Computed values

Formula	Space group	Theory	Enthalpy of formation [eV per atom]	observed
Mo3Pd	Pm-3n	r²SCAN	0.11	-
K2NaTiOF5	I4	r²SCAN	-3.31	-
Nd3InC	Pm-3m	r2SCAN+rVV10	-0.48	-
SiTeS	P21/c	vdW-DF-cx	-0.30	-
Pd3Se4	R-3m	optB86b-vdW	-0.26	-
ordered CuInSe1.5S0.5	C2	r²SCAN	-0.58	-
Ag2HgSiSe4	I-4	r2SCAN+rVV10	-0.30	-
K2Sn(BO3)2	R-3m	r²SCAN	-2.30	-
BaZrN2	P4/nmm	optB86b-vdW	-1.50	-
Sr2Cu2In	Immm	r²SCAN	-0.22	-
ordered Bi2Te1.5S1.5	R3m	rev-vdW-DF2	-0.32	-
CsCl-type RhBe	-	GGA-PBEsol	-0.61	-
Ag3Sn	I4/mmm	r²SCAN	0.04	Ag3Sn (Pmmn): formation enthalpy -18.8 kJ/mol (extrapolated from measurements at 327 to 427 K, at 298 K, by electromotive force measurements)
Bi6SeO12	R-3	r²SCAN	-1.12	-
B2 NiAl	-	r²SCAN	-0.68	formation enthalpy -0.629 eV/atom
LaPt2B2C	I4/mmm	r²SCAN	-0.72	-
LaZnTl	P63/mmc	r²SCAN	-0.46	-
SrAlGe	P-6m2	r²SCAN	-0.56	-
SrCa2Lu6O12	P-6	r²SCAN	-3.62	-
Tb5AsSe5	C2/m	r²SCAN	-2.13	-
AgCd2AlS4	I-4	r²SCAN	-0.85	-
Ag2PbCdTe3S	Cm	r2SCAN+rVV10	-0.19	-
Sc4SiS2	Cmcm	r²SCAN	-1.49	-
TbNi(SO4)(OH)3	Pnma	r2SCAN+U	-1.94	-
Ca4ZnO5	I4/m	r²SCAN	-2.84	-
Sc3Zn2Al	Cmmm	r2SCAN+rVV10	-0.43	-
Ta5Ga2As	Fmmm	r2SCAN+rVV10	-0.41	-
PdS2Cl6	P-1	rev-vdW-DF2	-0.43	-
MgMoN2	P63/mmc	r²SCAN	-1.07	-
willemite-type Zn2GeO4	-	r²SCAN	-1.75	-
Mn3Si	I4/mmm	r²SCAN	-0.28	Mn3Si (Fm-3m): formation enthalpy -114 kJ/mol, or -0.295 eV/atom (298 K)
Ba2Pb3O8	C2/m	r²SCAN	-1.69	-